## orthorhombic Sr2Ca2MgZn3 (Fmmm, orthorhombic)
r2SCAN meta-GGA results
ΔE_f: -0.13 eV per atom

## hexagonal SrCaGe (P-62m, hexagonal)
AM05 results
remark: doubtful: it includes the strain energy of another functional's geometry
ΔE_f: -0.65 eV per atom

## orthorhombic Cd6S5Se (C222, orthorhombic)
r2SCAN meta-GGA results
ΔE_f: -0.81 eV per atom

## CaFeNiAs2 (I-4m2)
WC results
remark: not the ground state; doubtful: it includes the strain energy of another functional's geometry
ΔE_f: -0.58 eV per atom

## rhombohedral La4ZnAl2 (R-3m, rhombohedral)
r2SCAN meta-GGA results
ΔE_f: -0.27 eV per atom

## monoclinic Ba2ZnO3 (C2/c, monoclinic)
GGA-PBEsol results
ΔE_f: -2.30 eV per atom

## cubic Mo4CoGaS8 (F-43m, cubic)
PET-OMat-S (machine-learned potential) results
ΔE_f: -0.71 eV per atom

## Mg6In2Ga (P-62m)
r2SCAN meta-GGA results
ΔE_f: -0.14 eV per atom

## monoclinic Ag4HgGe2S7 (Cc, monoclinic)
AM05 results
remark: doubtful: it includes the strain energy of another functional's geometry
ΔE_f: -0.18 eV per atom

## tetragonal LaAuCuGa2 (P4/nmm, tetragonal)
DFT-LDA results
remark: doubtful: it includes the strain energy of another functional's geometry
ΔE_f: -0.58 eV per atom

## Sn4S2OSe3Te2 (Pm)
MACE-MPA-0 (machine-learned potential) results
remark: doubtful: it includes the strain energy of another functional's geometry
ΔE_f: -0.38 eV per atom

## tetragonal Sr2Ca2Mg (I4/mmm, tetragonal)
DFT-LDA results
remark: doubtful: it includes the strain energy of another functional's geometry
ΔE_f: 0.02 eV per atom

## hexagonal TaNb4V2N7 (P-6m2, hexagonal)
vdW-DF3-opt1 results
ΔE_f: -1.39 eV per atom

## gamma-tungsten trioxide
GGA-PBEsol results
ΔE_f: -2.21 eV per atom
measured: formation enthalpy -201.45 kcal/mol (298 K, yellow form)

## orthorhombic Mg4Ag2InGaS8 (Amm2, orthorhombic)
PET-OMat-S (machine-learned potential) results
ΔE_f: -0.95 eV per atom

## trigonal palladium trifluoride (PdF3) (P321, trigonal)
r2SCAN meta-GGA results
ΔE_f: -1.40 eV per atom
measured: Pd2F6 (R-3): formation enthalpy -967.4 kJ/mol, or -1.253 eV/atom (298.15 K, fluorine bomb calorimetry)

## triclinic Sb2SnTe3Se2 (P1, triclinic)
r²SCAN+D3(BJ) results
ΔE_f: -0.13 eV per atom

## CaPbSn2S4 (Imma)
r2SCAN meta-GGA results
ΔE_f: -0.95 eV per atom

## orthorhombic MnNiZnCd5 (Amm2, orthorhombic)
PET-OMat-S (machine-learned potential) results
ΔE_f: 0.09 eV per atom

## tetragonal PtCd4 (I4/m, tetragonal)
AM05 results
remark: doubtful: it includes the strain energy of another functional's geometry
ΔE_f: -0.15 eV per atom

## monoclinic Ag4TeSeS4 (Cm, monoclinic)
BEEF-vdW results
remark: doubtful: it includes the strain energy of another functional's geometry
ΔE_f: 0.00 eV per atom

## tetragonal CaY2Au3 (P4/mmm, tetragonal)
TM results
remark: doubtful: it includes the strain energy of another functional's geometry
ΔE_f: -0.72 eV per atom

## trigonal BaMgCu2Si2 (P-3m1, trigonal)
r²SCAN+SOC results
remark: doubtful: it includes the strain energy of another functional's geometry
ΔE_f: -0.29 eV per atom

## hexagonal Sc3RhGa3Si2 (P-62m, hexagonal)
PET-OMat-S (machine-learned potential) results
ΔE_f: -0.76 eV per atom

## cubic BaNiSb (P213, cubic)
HSE06 hybrid DFT results
remark: doubtful: it includes the strain energy of another functional's geometry
ΔE_f: -0.72 eV per atom

## orthorhombic SrPb3Ti2O8 (Amm2, orthorhombic)
GGA-PBEsol results
ΔE_f: -2.28 eV per atom

## trigonal GaAl3As2Sb2 (P3m1, trigonal)
PET-OMAD-S (machine-learned potential) results
ΔE_f: -0.21 eV per atom

## D022-TiNi3
GGA-PBEsol results
ΔE_f: -0.45 eV per atom
measured: TiNi3 (P63/mmc): formation enthalpy -168.8 kJ/mol (298 K, direct synthesis calorimetry)

## trigonal Ba2NiF6 (P-3m1, trigonal)
r2SCAN meta-GGA results
ΔE_f: -3.56 eV per atom

## Ba3AsPS8 (P3m1)
r2SCAN meta-GGA results
ΔE_f: -1.41 eV per atom

## rhombohedral CoPtGe4 (R-3m, rhombohedral)
HSE06 hybrid DFT results
remark: doubtful: it includes the strain energy of another functional's geometry
ΔE_f: -0.17 eV per atom

## orthorhombic Cu2HgSnS2Se2 (Fmm2, orthorhombic)
r2SCAN meta-GGA results
ΔE_f: -0.36 eV per atom